We ran DFT-PBE on In4Ga3ScN8 (space group Pm) and found that its calculated energy gap is 0.5 eV.
We ran DFT (LDA) on ordered Mg0.5Zn0.5Cl2 (space group P2/m) and found that its calculated energy gap is 4.0 eV.
When an ultrathin sheet of MoSeTe (under an in-plane biaxial strain of +1.2%) is calculated with DFT-r2SCAN, the calculated energy gap is 1.2 eV.
In the lab, unstrained Cu2PbO2 (C2/c) shows a band gap of 1.7 eV (powder, optical measurement). We ran DFT-r2SCAN on Cu2PbO2 (space group C2/c) (strained +1.12% in shear between [001] and [010]) and found that its calculated energy gap is 0.9 eV.
When LuRuB (space group P-62m) (+2% (0001) biaxial strain, out-of-plane dimension fixed) is calculated with DFT-PBEsol, the calculated energy gap is 0.0 eV.
Experimentally, BN (hexagonal, P63/mmc) at ambient pressure has a band gap of 6.4 eV (approximate). We ran PBE0 on h-boron nitride (space group P63/mmc) (P = 3 GPa) and found that its calculated energy gap is 5.2 eV.
When Sn2S3Se (space group P-6m2) (on the lattice of W2S3Se) is calculated with PBE+D3(BJ), the calculated energy gap is 0.0 eV.
In experiments on Si0.5Ge0.5 (alloy, amorphous), the optical gap is 1.43 eV (film, hydrogenated a-Si,Ge:H, about 50 at.% Ge, magnetron sputtered, Tauc plot). We ran HSE03+SOC on zinc-blende Si0.5Ge0.5 and found that its calculated energy gap is 0.9 eV.
We ran DFT-HSE06 on Ba2PbHfO6 (space group P4/mmm) and found that its calculated energy gap is 2.5 eV.
When ordered AlP0.5Sb0.5 (space group R3m) (ε_biax = -0.8% in the (0001) plane) is calculated with DFT-HSE06, the calculated energy gap is 1.1 eV.
We ran GLLB-SC on Na3CuO2 (space group Ibam) (-2.4% biaxial strain in the (001) plane) and found that its calculated energy gap is 3.7 eV.
We ran HSE06@PBE on Ba4Hf3ZrO10S2 (space group P4mm) and found that its calculated energy gap is 3.6 eV.
When Co2Pd2SiGe (space group P3m1) (-2.25% uniaxial deformation along [0001], cell otherwise fixed) is calculated with DFT-PBEsol, the calculated energy gap is 0.0 eV.
Experimentally, SrTiO3 (I4/mcm) has a band gap of 3.22 eV (perovskite, single crystal, 8 K, photoluminescence). When tetragonal strontium titanate (space group I4/mcm) is calculated with DFT-HSE06, the calculated energy gap is 3.3 eV.
When Ru3CoAl6 (space group P3m1) (uniaxial [1-100] strain of -0.5%) is calculated with DFT-PBEsol, the calculated energy gap is 0.0 eV.
In the lab, unstrained SiC (15R, R3m) shows a band gap of 3.0 eV (indirect). We ran mBJ on 15R-SiC (space group R3m) (-1.5% biaxial strain in the (0001) plane) and found that its calculated energy gap is 2.8 eV.
As measured, ScPb2NbO6 (alloy, Pm-3m) has a band gap of 3.2 eV (optical absorption edge). We ran DFT-HSE06 on ScPb2NbO6 (space group Pmm2) and found that its calculated energy gap is 3.5 eV.
We ran PW91 on ScInO3 (space group R32) (-1% biaxial strain in the (0001) plane) and found that its calculated energy gap is 3.1 eV.
We ran DFT-PBE on GeZnTe2 (space group R-3m) and found that its calculated energy gap is 0.0 eV.
When ordered Hf0.5Zr0.5S2 (space group P2/m) (ε_biax = -1% in the (100) plane) is calculated with DFT-PBEsol, the calculated energy gap is 0.6 eV.
When CoPtPd2Si4 (space group Pm) (+3% uniaxial strain along [010], other dimensions held) is calculated with DFT-PBEsol, the calculated energy gap is 0.0 eV.
Experimentally, TaSe2 (P63/mmc) has a band gap of 0 eV (a metal, no gap). We ran rev-vdW-DF2 on TaSe2 (space group P63/mmc) and found that its calculated energy gap is 0.0 eV.
As measured, ZrN (NaCl type, Fm-3m) at ambient pressure has a band gap of 0 eV (a metal, no gap). When ZrN (zirconium nitride) (space group Fm-3m) (P = 9 GPa) is calculated with revPBE, the calculated energy gap is 0.0 eV.
We ran HSE06@PBE on MgLaLuO4 (space group I4mm) (P = 6 GPa) and found that its calculated energy gap is 4.6 eV.